Formula & Space group & System & Method & Volume [Å3/atom] & expt. \\
\hline
AuZn5 & P-62m & -0.5% biaxial strain in the (0001) plane & r²SCAN+rVV10 & 14.2 & - \\
elemental phosphorus & P$\bar{3}$m1 & - & rVV10 & 21.6 & P (Cmce): volume 19.03 Å³/atom (293 K, diffraction) \\
ordered Mg$_{0.25}$Cd$_{0.5}$Hg$_{0.25}$Se & P3m1 & - & HISS+SOC & 27.9 & - \\
Pd$_{3}$Cu$_{2}$Ge & Cmmm & -1% uniaxial deformation along [010] & PBEsol & 13.4 & - \\
Ga2PN & P4/mmm & +2.4% biaxial strain in the (001) plane & PBEsol & 13.7 & - \\
Sc$_{2}$N & R$\bar{3}$m & - & LDA & 15.3 & - \\
Pt$_{2}$Cd$_{3}$ & P$\bar{3}$m1 & - & LDA & 18.7 & - \\
YZr2Al & P4/mmm & - & rVV10 & 22.9 & - \\
RhSbS & P2$_{1}$3 & - & r2SCAN & 18.6 & - \\
Nb$_{4}$CN$_{2}$ & I$\bar{4}$m2 & - & PBEsol & 11.9 & - \\
Hf2Zr2VMoNi2 & I4mm & - & PBEsol & 16.6 & - \\
PtNi$_{2}$Si$_{3}$ & P4/mmm & - & r²SCAN+rVV10 & 12.0 & - \\
ordered Sn$_{0.5}$Ge$_{0.5}$Se$_{0.5}$Te$_{0.5}$ & P4mm & external pressure of 3 GPa & MACE-MPA-0 (machine-learned potential) & 26.6 & - \\
KRbAuBr$_{3}$Cl & Pm & - & PBEsol & 33.6 & - \\
WCrMo & Fmm2 & - & TM & 14.3 & - \\
ZrCu$_{2}$Ga & P4/mmm & - & r2SCAN & 15.4 & - \\